Calculated properties

| Formula | Symmetry | System | Theory | Remark | Result | expt. |
|---|---|---|---|---|---|---|
| ideal β-cristobalite GeO2 | Fd-3m | on the lattice of TiO2 | DFT (PBEsol) | doubtful | static dielectric constant 6.5 | unstrained GeO2 (P42/mnm): static permittivity 14.5 (single crystal, in the basal plane, infrared reflectance) |
| rutile-type ZrO2 | - | under biaxial strain of -0.5% in the (001) plane | DFT (PBEsol) | - | static dielectric constant 35.0 | unstrained ZrO2 (tetragonal, P42/nmc): static permittivity 26 (ceramic, 298 K, at 100 kHz) |
| hexagonal ZnAgSi | P-6m2 | - | optB88-vdW | - | volume 17.3 Å³ per atom | - |
| cubic Zn3Sb2 | Pn-3m | - | DFT (PBE) | - | formation energy 0.26 eV per atom | Zn3Sb2 (phase not stated): formation enthalpy -30.5 kJ/mol (298 K) |
| rhombohedral GaAl2Sc3N6 | R3 | - | PET-OMAD-S (machine-learned potential) | - | elastic constant C44 66.14 GPa; Poisson's ratio (Hill average) 0.323; longitudinal speed of sound in a polycrystal 8.003 km/s; transverse speed of sound in a polycrystal 4.094 km/s; elastic Debye temperature 589.6 K | - |
| rhombohedral Ag4SrPSb | R3m | under biaxial strain of -2% in the (0001) plane | DFT (PBEsol) | - | strain normal to the (0001) plane 1.760 % | - |
| zinc-blende HfC | F-43m | +1.2% uniaxial strain along [111] | DFT (PBEsol) | - | volume 15.6 Å³ per atom | - |
| NaBaHfBiO6 | F-43m | -2.25% uniaxial strain along [110], other dimensions held | r2SCAN meta-GGA | - | energy relative to the unstrained cell 6.521 meV/atom; uniaxial stress, positive in tension -6.547 GPa | - |
| B2 NiAl | Pm-3m | +3.6% uniaxial strain along [001] | EAM (force field) | - | volume 11.4 Å³ per atom | unstrained NiAl (Pm-3m): volume 11.96 Å³/atom (diffraction) |
| Al5P3As2 | R3m | - | HSE06 hybrid DFT | - | calculated band gap 1.98 eV | - |
| cubic OsMnTi2 | Fm-3m | - | DFT (PBE) | - | lowest optical phonon at the zone centre (negative if imaginary) 199.9 cm⁻¹ | - |
| vacancy-ordered double perovskite K2PtBr6 | Fm-3m | on the lattice of K2PtCl6 | HSE06@PBE | - | calculated band gap 1.74 eV | - |
| tetragonal GaLiO2 | P41212 | constrained to the LiAlO2 lattice | mBJ | - | hole mass (harmonic mean over directions) 1.874 m_e | - |
| trigonal ordered Al0.25Ga0.75N | P3m1 | -0.75% uniaxial strain parallel to [11-20] | GFN1-xTB (tight binding) | without LO-TO splitting | highest zone-center phonon 523 cm⁻¹ | - |
| tetragonal AlLaO3 | I4/mcm | +2% uniaxial strain parallel to [001] | DFT (PBE) | - | volume 11.3 Å³ per atom | unstrained AlLaO3 (Pm-3m): volume 11.08 Å³/atom (diffraction) |
| tetragonal HfBaO2S | P4/mmm | - | CHGNet 0.3.0 (machine-learned potential) | - | volume 18.4 Å³ per atom | - |
| NaOH | R3m | - | PET-OMat-S (machine-learned potential) | - | volume 10.5 Å³ per atom | NaOH (P21/m): volume 10.98 Å³/atom (diffraction) |
| rhombohedral ordered Na0.5Li0.5Ta0.5Nb0.5O3 | R3 | ε_biax = +2% in the (10-10) plane, all other strains zero | PBE0@PBE | - | calculated smallest direct gap 5.702 eV | - |
| trigonal ordered WS0.75Se1.25 | P3m1 | under biaxial strain of +2% in the (0001) plane | PET-OMat-S+D3(BJ) (machine-learned potential) | - | volume 19.6 Å³ per atom | - |
| trigonal HgPbS2 | P3m1 | constrained to the PbHgSe2 lattice | HSE06 hybrid DFT | - | calculated band gap 1.13 eV | - |
| cubic perovskite TaNaO3 | - | - | PET-MAD-S 1.6 (machine-learned potential) | - | volume 12.3 Å³ per atom | volume 12.15 Å³/atom (diffraction) |
| monoclinic Zn3Cd3S5Se | Cm | - | DFT (PBEsol) | - | hole mass (harmonic mean over directions) 0.325 m_e | - |
| tetragonal TiPbO3 | P4mm | - | DFT (PBEsol) | - | lattice constant a 3.875 Å; density 7.998 g/cm³; mean distance to the nearest neighbour 1.999 Å; longest distance from Ti to its first shell of neighbours 1.968 Å | a = 3.904, c = 4.152 Å (tetragonal perovskite, 300 K), density 7.9 g/cm³ (single crystal) |
| hexagonal Pb3La5 | P63/mcm | - | revPBE | - | formation energy -0.55 eV per atom | formation enthalpy -577 kJ/mol (300 K, direct isoperibol calorimetry) |
| orthorhombic SnVO4 | Pnc2 | - | rSCAN | - | volume 10.8 Å³ per atom | - |
| SiGe | P3m1 | - | r2SCAN meta-GGA | doubtful: it includes the strain energy of another functional's geometry | formation energy 0.02 eV per atom | - |
| orthorhombic HfSrO3 | Amm2 | - | DFT (PBE) | - | volume 14.4 Å³ per atom | - |
| YbReMnSb2 | P3m1 | at 2 GPa | DFT (PBE) | 4f levels left out | calculated band gap 0.00 eV | - |
| rhombohedral ordered Sn1.5Ge1.5N4 | R3 | ε_biax = +1.6% in the (0001) plane, all other strains zero | DFT (PBE) | - | energy relative to the unstrained cell 5.768 meV/atom; mean in-plane stress, positive in tension 4.487 GPa | - |
| YNbO4 | Cmmm | at 1.5 GPa | HSE06@PBE | - | calculated band gap 4.32 eV | YNbO4 (C2/c) at ambient pressure: band gap 4.1 eV |
| tetragonal CaRb2H2Cl2 | P4/mmm | - | PBE+D3(BJ) | - | density 2.424 g/cm³; mean distance to the nearest neighbour 2.677 Å; lattice constant a 4.557 Å; lattice constant c 9.365 Å; mean distance from the Rb site to its 8 nearest neighbours 3.237 Å | - |
| trigonal SnNbS4 | P-3m1 | - | PBE+D3(BJ) | - | formation energy -0.80 eV per atom | - |